Computed values

We ran DFT-LDA on rock-salt ZrC (under 5 GPa pressure) and found that its volume is 12 Å³ per atom. When ZrC (Fm-3m) at ambient pressure is measured, the volume is 12.98 Å³/atom (298 K, diffraction).
When A-type Sc₂O₃ (uniaxially strained by +1.2% along [11-20]) is calculated with DFT (PBEsol), the lattice constant a is 3.347 Å, the lattice constant c is 5.547 Å, the density is 4.211 g/cm³, the mean distance to the nearest neighbour is 2.086 Å, the shortest distance from Sc to its first shell of neighbours is 2.026 Å and the longest distance from Sc to its first shell of neighbours is 2.414 Å. Experimentally, unstrained Sc2O3 (Ia-3) has a density of 3.864 g/cm³ (powder, given as specific gravity).
We ran rev-vdW-DF2 on brucite-type H₂CoO₂ (-0.5% biaxial strain parallel to (0001)) (remark: doubtful: the average over energy may be far from the value at the Fermi level itself, and can even change the other way) and found that its density of states within about 0.2 eV of the Fermi level is 0.892 states/eV per atom.
When Cd3Se2Te (P3m1) (+0.75% uniaxial strain along [0001]) is calculated with bond-order (force field), the volume is 30 Å³ per atom.
When GdOs4B4 (P42/n) is calculated with PBE+U, the largest spin moment on one atom is 6.880 μB.
We ran GLLB-SC on PbNb₂O₆ (R3) (+1% biaxial strain parallel to (0001)) and found that its calculated band gap is 4.8 eV.
We ran DFT (PBEsol) on Li₂MnNb₃O₈ (R3m) and found that its formation energy is -2.4 eV per atom.
When In₃SbBi₂ (Pmm2) (-1% biaxial strain parallel to (001)) is calculated with DFT (PBEsol) (remark: doubtful), the density of states within about 0.4 eV of the Fermi level is 0.270 states/eV per atom.
We ran DFT-LDA on an ultrathin sheet of VSe₂ (remark: doubtful) and found that its magnetic moment is 0.1 μB per atom.
We ran MACE-MPA-0 (machine-learned potential) on Hf2Ti2TaN5 (Imm2) and found that its shear modulus (Hill average) is 111.5 GPa, its Young's modulus (Hill average) is 293.7 GPa, its Poisson's ratio (Hill average) is 0.316, its longitudinal speed of sound in a polycrystal is 6.180 km/s, its transverse speed of sound in a polycrystal is 3.203 km/s and its elastic Debye temperature is 483.7 K.
We ran DFT (PBEsol) on Heusler MnFe₂Al (Fm-3m) ([110] axis strained by +2.4%, remaining dimensions unchanged) (remark: not the ground state; doubtful) and found that its density of states within about 0.2 eV of the Fermi level is 0.471 states/eV per atom and its spin polarisation near the Fermi level is 82.89 %.
We ran SevenNet-l3i5 (machine-learned potential) on CaHfO₂S (P4/mmm) (under 6 GPa pressure) and found that its lowest optical phonon at the zone centre (negative if imaginary) is -224.4 cm⁻¹.